Simulation summary

HSE gives VW2Si3C6 (#156) a theoretical band gap of 0.0 eV. HSE predicts that hexagonal ZnS has a theoretical band gap of 3.3 eV. Experimentally, ZnS (P63mc) has a band gap of 3.91 eV (2H, 2 K, gap at Gamma). rev-vdW-DF2 gives a 2D sheet of SnAsSe3 (parallel-stacked bilayer with Se directly above non-interfacial Se) a theoretical band gap of 0.0 eV. HSE predicts that ordered Sn0.5Ge0.5S2 (#82) (superlattice with 1/1 periodicity) has a theoretical band gap of 3.4 eV. LDA predicts that MnCoFe2Al8 (#123) (superlattice with 1/1 periodicity) has a theoretical band gap of 0.0 eV. HSE12 gives antiperovskite Ti3TlN a theoretical band gap of 0.0 eV. r²SCANh gives BaSrSn2N4 (P2221) (2 + 2 superlattice) a theoretical band gap of 2.4 eV. HSE predicts that UPS (#129) has a theoretical band gap of 0.0 eV. In the lab, it shows a band gap of 0 eV (metallic, no gap).